Simulation summary

Calculations on SnHfS2Te2 in #156 ((0001) plane strained biaxially by +1%) with PBE+D3(BJ) yield a theoretical band gap of 0.00 eV. With LDA, we obtain for TiW3Se5Te3 in #6 a theoretical band gap of 0.00 eV. Calculations on MoWO6 in #4 ((001) plane strained biaxially by -2%) with HSE06@PBE yield a theoretical band gap of 2.96 eV. With r2SCAN, we obtain for HfTiO4 (hafnium titanate) in #123 (with the lattice vectors of HfZrO4) a theoretical band gap of 1.53 eV. When HfTiO4 (orthorhombic, Pbcn) is measured, the optical gap is 3.42 eV (film, annealed, indirect allowed transition, XPS Hf:Ti 0.38:0.62, optical absorption). Calculations on MoW3Se4Te3S in #6 (shear strain of +1.12% between the [100] and [010] directions) with LDA yield a theoretical band gap of 0.60 eV. With PBEsol, we obtain for ReMoO6 in P4/mmm (at 7.5 GPa) a theoretical band gap of 0.00 eV. Calculations on AlFeO3 in #155 (4 GPa) with HSE06 yield a theoretical band gap of 3.92 eV. Calculations on Zr2As2S in P63/mmc with PBE yield a theoretical band gap of 0.45 eV. Calculations on SnO2 (tin dioxide) in #154 with GW (G₀W₀@PBE) yield a theoretical band gap of 3.21 eV. As measured, SnO2 (P42/mnm) has a band gap of 3.7 eV (n-type). Calculations on CdI2-type hafnium disulfide (ε_biax = +3% in the (0001) plane, all other strains zero) with PBE0 yield a theoretical band gap of 2.72 eV. In experiments on unstrained HfS2 (1T octahedral layered, P-3m1), the band gap is 1.96 eV. Calculations on V2LaLiO7 in #119 with PBE0 yield a theoretical band gap of 2.29 eV. Calculations on TiNiNa2O4 in #10 ((100) plane strained biaxially by +0.75%) with HSE06 yield a theoretical band gap of 2.94 eV. With WC, we obtain for Ta4FeS8 in F-43m a theoretical band gap of 0.00 eV. With PBEsol, we obtain for Au2Sc2O3Se3 in #5 (remark: doubtful: the gap is so narrow that the bands may be crossed or inverted) a theoretical band gap of 0.05 eV. With LDA, we obtain for Ag3Sb in #25 (ε_[100] = -1.6%, uniaxial) a theoretical band gap of 0.00 eV. Experimentally, unstrained Ag3Sb (phase not stated) has a band gap of 0 eV (metallic, no gap). With GW (G₀W₀@PBE), we obtain for NaI in Fm-3m a theoretical band gap of 5.81 eV. When NaI (Fm-3m) is measured, the band gap is 5.9 eV (at an uncertain temperature). With SCAN, we obtain for AlWMo in Imm2 a theoretical band gap of 0.00 eV. With PBE0, we obtain for fluorite cadmium fluoride in #225 a theoretical band gap of 5.71 eV. Experiment gives it a band gap of 8.0 eV (cubic fluorite). With LDA (VWN)+SOC, we obtain for Zr3Mg in #221 a theoretical band gap of 0.00 eV. Calculations on Sn4Ge4SeTe7 in #8 ((100) plane strained biaxially by -1.5%) with HSE06@PBE yield a theoretical band gap of 0.37 eV. Calculations on Ga3AsSb2 in I-4m2 with PBE0 yield a theoretical band gap of 1.29 eV. With PBEsol, we obtain for NaCuNb2O6 in R3 a theoretical band gap of 0.86 eV. With HSE06, we obtain for TiHfPb2O6 in #99 ((001) plane strained biaxially by +3%) a theoretical band gap of 3.73 eV. Calculations on TaKS3 in #161 with PBEsol yield a theoretical band gap of 0.50 eV. Calculations on MnGe3SSe3 in #160 with PBEsol yield a theoretical band gap of 0.26 eV. Calculations on MoWTe4 in #187 ((0001) plane strained biaxially by -3%) with PBE0@PBE yield a theoretical band gap of 1.64 eV. With GW (G₀W₀@PBE), we obtain for NbTaNa2O6 in #146 a theoretical band gap of 4.07 eV. Calculations on w-aluminum nitride ((11-20) plane strained biaxially by +1.6%) with PBE0@PBE yield a theoretical band gap of 6.00 eV. Measurements on unstrained AlN (2H, P63mc) find a band gap of 6.2 eV (direct). Calculations on C15 Mn2Zr in #227 (without spin polarization) with LDA yield a theoretical band gap of 0.00 eV. With LDA, we obtain for Ni3TeO6 (nickel orthotellurate) in #146 (remark: doubtful: the gap is so narrow that the bands may be crossed or inverted) a theoretical band gap of 0.11 eV. When it is measured, the optical gap is 2.6 eV (roughly, the onset of strong interband transitions, at 4.2 and 300 K, from optical transmittance, on a single crystal). With GW (G₀W₀@PBE), we obtain for cubic CsGeCl3 in Pm-3m a theoretical band gap of 1.53 eV. With PBEsol, we obtain for cubic perovskite NiNdO3 (remark: not the ground state) a theoretical band gap of 0.00 eV. In experiments on NiNdO3 (insulating perovskite, P21/c), the band gap is 0.2 eV (optical measurement).